Formula & Symmetry & System & Functional & Remark & Result & measured \\
\hline
Au$_5$Cu$_3$ & P4/mmm, No. 123 & Ag-on-Cu substitution (AgCu) (site 1 of 2), 16.7% Ag substitution & GGA-PBEsol & - & density of states within about 0.4 eV of the Fermi level 0.293 states/eV per atom & - \\
ZrCu$_2$Ga & Fm$\bar{3}$m, No. 225 & Hg-on-Ga substitution (HgGa), 1 in every 8 substituted & r2SCAN+D3(BJ)-ATM & - & density of states within about 0.4 eV of the Fermi level 0.269 states/eV per atom & - \\
ferruccite (NaBF$_4$) & Cmcm, No. 63 & (100) face, 6.8 Å thick layer & HSE06@PBE & - & ionization energy 11.2 eV & - \\
Ga$_3$Al$_4$P$_2$As$_5$ & I$\bar{4}$m2, No. 119 & neutral P-on-Ga antisite defect (PGa) (next to 2 As and 2 P), 28-atom simulation cell & r²SCAN & - & calculated widest gap near the Fermi level 0.405 eV; calculated gap between filled and empty levels 0.000 eV & - \\
UAsTe & P4/nmm & - & LDA & - & magnetic moment 0.7 μB per atom & UAsTe (I4/mmm): saturation moment per atom = 0.43 μB (magnetization) \\
NaRuBi$_2$O$_6$ (001) surface & P2$_1$/c, No. 14 & 4.0 Å thick layer & GGA-PBEsol & not the ground state & electron affinity 4.0 eV & - \\
Ca$_3$Cu$_2$Ni$_2$As$_4$ & P$\bar{3}$m1, No. 164 & - & BEEF-vdW & - & density of states within about 0.4 eV of the Fermi level 0.386 states/eV per atom & - \\
Zr$_3$Fe & Cmcm, No. 63 & - & PBEsol+DMFT & - & largest lasting moment of a d shell in the paramagnet 0.229 μB; largest instantaneous moment of a d shell 1.762 μB; mass enhancement of the quasiparticles 1.107 & - \\
L10 VIr & P4/mmm & Al substituting for Ir, 1 in 16 & GGA-PBEsol & - & substitution energy 0.0 eV & - \\
RuAsSe & P21/c & - & r²SCAN & - & volume 18 Å³ per atom & - \\
Hg3ZnS4 & P-43m & - & r²SCAN & - & lattice constant a 5.786 Å & - \\
MgNiO$_3$ & Pnma, No. 62 & - & GGA-PBEsol & - & bulk modulus 195 GPa & - \\